First-principles data

We ran PET-OMat-S (machine-learned potential) on NbGeSb (space group P4/nmm) and found that its mean atomic volume is 19.5 Å^3/atom. We ran PET-OMat-S (machine-learned potential) on Hf2Ni3Si4 (space group Cmce) and found that its mean atomic volume is 13.5 Å^3/atom. We ran PBE+D3(BJ) on Nb₃Cl₈ (space group P3̄m1, #164) and found that its mean atomic volume is 21.6 Å^3/atom. When InBP₂ (space group P4̄m2, #115) is calculated with MACE-MPA-0 (machine-learned potential), the mean atomic volume is 18.0 Å^3/atom. When ordered PtGe₀.₅Si₀.₅ (space group P2₁/m, #11) is calculated with PBEsol, the mean atomic volume is 15.5 Å^3/atom. We ran r2SCAN+D3(BJ)-ATM+SOC on WC-type NbN and found that its mean atomic volume is 10.8 Å^3/atom. Experimentally, it has a volume of 10.44 Å³/atom (diffraction). When ordered Mg₅Al₀.₅In₁.₅ (space group Cm, #8) is calculated with PET-MAD-S 1.6 (machine-learned potential), the mean atomic volume is 22.4 Å^3/atom. When Cd₈Zn₄SeS₇Te₄ (space group P1, #1) is calculated with Stillinger-Weber (force field), the mean atomic volume is 26.1 Å^3/atom.